Computed values

| Crystal | Space group | Case | measured | Method | Remark | Atomic volume [Å³ per atom] |
|---|---|---|---|---|---|---|
| Zn2TiGeO6 | R3 | - | - | DFT (PBE) | - | 10.5 |
| GeSi5 | Pmma | at 1.5 GPa | - | GFN1-xTB (tight binding) | - | 22.0 |
| LiPbH3 | Pm-3m | - | - | LAK | - | 11.3 |
| tetragonal ZrAl2BaO6 | No. 121 | - | - | rigid-ion Morse (force field) | - | 10.8 |
| RuNiAl2 | P4/mmm | -1% biaxial strain in the (001) plane | - | DFT (PBEsol) | - | 12.4 |
| tetragonal Bi2MnCa | No. 129 | - | volume 28.05 Å³/atom (diffraction) | PET-OMat-S (machine-learned potential) | not the ground state | 27.9 |
| rhombohedral TaTiC2 | No. 160 | - | - | SevenNet-0 (machine-learned potential) | - | 13.7 |
| rhombohedral ZrSiC2 | No. 160 | +1.5% uniaxial strain along [0001] | - | DFT (PBEsol) | - | 13.2 |
| monoclinic CrPdO3 | No. 15 | - | - | PBE+U | - | 11.4 |
| rhombohedral ZnSiTe3 | No. 161 | - | - | MACE-MPA-0 (machine-learned potential) | - | 27.0 |
| InAlP2 | P-4m2 | +0.5% biaxial strain in the (001) plane | - | DFT (PBE) | - | 23.5 |
| sulvanite-type TaCu3Se4 | No. 215 | - | - | DFT-LDA | - | 21.1 |